Calculated properties

Formula, Symmetry, Case, Functional, Mean atomic volume [Å³/atom], expt.
L11 PtCu, R-3m, +1% biaxial strain in the (0001) plane, PET-OMAD-S (machine-learned potential), 13.5, -
Sr2HfZrO6, P4/mmm, -, PBEsol, 14.0, -
TiVO4, I-4m2, started as Pmn21, SevenNet-0 (machine-learned potential), 11.6, -
vacancy-ordered double perovskite cesium hexachlorohafnate, -, -, PET-OMat-S+D3(BJ) (machine-learned potential), 31.4, -
Mg₂SnGeO₆, "R3, #146", biaxially strained by -0.5% in the (0001) plane, MACE-MPA-0 (machine-learned potential), 10.8, -
Ge₆SSe₂Te₃, "C2/m, #12", P = 1.5 GPa, vdW-DF-cx, 23.8, -
orthorhombic Ca₃NAs, -, biaxially strained by +1% in the (010) plane, PET-MAD-S 1.6 (machine-learned potential), 21.6, unstrained Ca3NAs (Pnma): volume = 21.45 Å³/atom (diffraction)
rutile titania, -, biaxially strained by +3% in the (001) plane, PBE, 11.1, unstrained TiO2 (P42/mnm): volume = 10.41 Å³/atom (diffraction)
CaAu₅, "F4̄3m, #216", biaxially strained by -1% in the (111) plane, PBEsol, 19.0, -
simple cubic arsenic, -, -, PET-MAD-S 1.6 (machine-learned potential), 20.0, "As (R-3m): volume = 21.52 Å³/atom (299 K, diffraction)"
Al4Se3S, P3m1, -, PET-OMAD-S+D3(BJ) (machine-learned potential), 22.5, -
Cu₂ZnSnS₃Se, "P1, #1", -, r2SCAN, 20.6, -